Simulation summary

formula & space group & system & method & remark & result & observed \\
\hline
SrCaPBr & P4/mmm & - & GGA-PBEsol & - & lattice parameter a 4.330 Å; c 5.847 Å; ρ 3.615 g/cm3; nearest-neighbor distance averaged over all atoms 2.923 Å; minimum interatomic distance 2.923 Å & - \\
AgCuAl$_{2}$ & Cm & (010) face, 7.4 Å slab & GGA-PBE & doubtful & near-Fermi-level density of states (DOS, window half-width ≈ 0.2 eV) 0.265 states/eV per atom & - \\
WMoSTe$_{3}$ & P3m1 & Mo-site vanadium, 1/4 substitution & vdW-DF-cx & doubtful: it includes the strain energy of another functional's geometry & energy of substitution -0.01 eV & - \\
CoFe & Cmmm & (010) surface, 10.0 Å film & PW91 & - & net magnetic moment μ 2.17 μB per atom & - \\
GaAlO$_{3}$ & R$\bar{3}$ & - & GW (G0W0@PBE) & - & theoretical band gap E$_{g}$ 6.35 eV & GaAlO3 (alloy, R-3c): band gap 6.45 eV (film, XPS energy-loss onset) \\
La3LuO6 & Cm & - & r²SCAN & - & lattice parameter a 13.65 Å; unit-cell edge length b 3.907 Å; c 6.595 Å; ρ 7.333 g/cm3; nearest-neighbor distance averaged over all atoms 2.305 Å; ∠(a, c) of the conventional cell 117.7 ° & - \\
IrAl & P3m1 & -3% biaxial strain in the (0001) plane & GGA-PBEsol & - & near-Fermi-level density of states (DOS, window half-width ≈ 0.4 eV) 0.547 states/eV per atom & - \\
Hf2ZrSe5Te & Cm & sheet, 1 layer & PBE+D3(BJ) & doubtful & near-Fermi-level density of states (DOS, window half-width ≈ 0.2 eV) 0.111 states/eV per atom & - \\
Li$_{3}$AlGa$_{2}$O$_{6}$ & C2/m & (100) face, 8.4 Å slab & GGA-PBEsol & - & specific surface energy 2.21 J/m² & - \\
PtNiAl$_{3}$ & P3m1 & (11$\bar{2}$0) face, 4.1 Å slab & r²SCAN & doubtful & near-Fermi-level density of states (DOS, window half-width ≈ 0.2 eV) 0.496 states/eV per atom & - \\
Ru & Fm-3m & (001) surface, 3.8 Å film & GGA-PBE & - & near-Fermi-level density of states (DOS, window half-width ≈ 0.2 eV) 1.908 states/eV per atom & - \\
CuO & - & (101) film, about 8 Å thick & GGA-PBEsol & - & vacuum work function 5.44 eV & - \\
CaCu5-type SrCu$_{5}$ & P6/mmm & Sr-site Zr, Zr doping level: 25% & GGA-PBEsol & - & lattice parameter a 5.056 Å; c 4.007 Å; average nearest-neighbor distance at the 18-coordinate dopant site 3.057 Å; change in average atomic volume -3.474 % & - \\
LuNbO4 & P2/c & (001) surface, 7.8 Å film & HSE06@PBE & - & theoretical band gap E$_{g}$ 5.56 eV & - \\
ordered Ta$_{0.5}$Nb$_{0.5}$P & Pmm2 & (010) face, 8.3 Å slab & GGA-PBEsol & - & near-Fermi-level density of states (DOS, window half-width ≈ 0.2 eV) 0.626 states/eV per atom & - \\
InGa$_{2}$As$_{2}$Sb & P3m1 & (11$\bar{2}$0) face, 6.4 Å slab & GGA-PBEsol & - & ionisation energy 4.83 eV & - \\
Zn2SO & P4/mmm & (110) surface, 4.7 Å film & revPBE & - & specific surface energy -0.03 J/m² & - \\
Hf$_{8}$N$_{5}$ & P$\bar{4}$m2 & neutral N vacancy (site 1 of 4), Hf-rich limit, 26-atom supercell & MACE-MPA-0 (machine-learned potential) & - & ΔE$_{f}$ -0.05 eV & - \\
ZrTi$_{2}$ & P$\bar{6}$m2 & - & GGA-PBEsol & - & near-Fermi-level density of states (DOS, window half-width ≈ 0.2 eV) 1.153 states/eV per atom; avg. Fermi velocity v$_{F}$ 2.407 10⁵ m/s & - \\
PtNi4Al5 & P4/mmm & (110) surface, 8.2 Å film & GGA-PBEsol & - & vacuum work function 4.81 eV & - \\
Pt$_{2}$PdNiSi$_{4}$ & Pm & Ni-site Cu, 1/4 substitution & GGA-PBEsol & - & near-Fermi-level density of states (DOS, window half-width ≈ 0.4 eV) 0.295 states/eV per atom & - \\
HfTiN & Pmn2$_{1}$ & (100) face, 7.8 Å slab & GGA-PBEsol & - & vacuum work function 3.29 eV & - \\
InTeI & P2$_{1}$/c & 2D sheet, 1L nanosheet & PBE+D3(BJ) & - & theoretical band gap E$_{g}$ 1.29 eV & - \\
SnCSi6 & R3m & - & GGA-PBE & - & near-Fermi-level density of states (DOS, window half-width ≈ 0.4 eV) 0.132 states/eV per atom & - \\